At the TPSS level, TaSnS2Se2 [P3m1] shows a computed band gap of 0.00 eV.

At the r2SCAN meta-GGA level, CrRbO2 [R-3m] (at 10 GPa) (remark: doubtful: so small a gap may close between the k-points) shows a computed band gap of 0.02 eV.

At the DFT (PBEsol) level, CuLuK2I6 [Fm-3m] shows a computed band gap of 1.34 eV.

According to HSEsol, Ga4P2AsSb [Cm] has a computed band gap of 0.77 eV.

At the TPSS level, GaAl3Te4 [I422] (at p = 6 GPa) shows a computed band gap of 0.00 eV.

When unstrained LiF (Fm-3m) is measured, the band gap is 14.2 eV. At the r2SCAN meta-GGA level, rock-salt lithium fluoride (+1% equibiaxial strain in (001), other strain components zero) shows a computed band gap of 9.83 eV.

According to GW (G0W0@PBE), GeSiO3 [R-3] has a computed band gap of 4.33 eV.

When MnPSe3 (R-3) at ambient pressure is measured, the band gap is 2.29 eV (295 K, optical transmission). At the HSE06 hybrid DFT level, MnPSe3 [R-3] (at 4 GPa) shows a computed band gap of 1.84 eV.

At the PBE0@PBE level, a sheet of SnGeS2 (using the SnGeSe2 cell parameters) shows a computed band gap of 2.76 eV.

According to DFT-LDA, InLiCl4 [R-3m] (at p = 6 GPa) has a computed band gap of 2.08 eV.

According to PBE0@PBE, Ga3InSe3S [P3m1] ((0001)-plane biaxial strain: +0.75%) has a computed band gap of 1.88 eV.

In the lab, WSSe (P3m1) shows an optical gap of 1.9 eV (film, 1 layer, 0 K, photoluminescence). At the GFN1-xTB (tight binding) level, WSSe [P-3m1] shows a computed band gap of 1.45 eV.

According to HSEsol, Pb3SSe2 [C2/m] ((001)-plane biaxial strain: +2.4%) has a computed band gap of 0.54 eV.

At the r2SCAN meta-GGA level, Cd6S2Se3Te [P3m1] shows a computed band gap of 0.34 eV.

According to DFT (PBEsol), Zr2HfN3 [P-3m1] (+0.75% uniaxial strain parallel to [0001]) has a computed band gap of 0.00 eV.

According to PBEsol0, SnMgSc2O6 [P-6m2] has a computed band gap of 3.16 eV.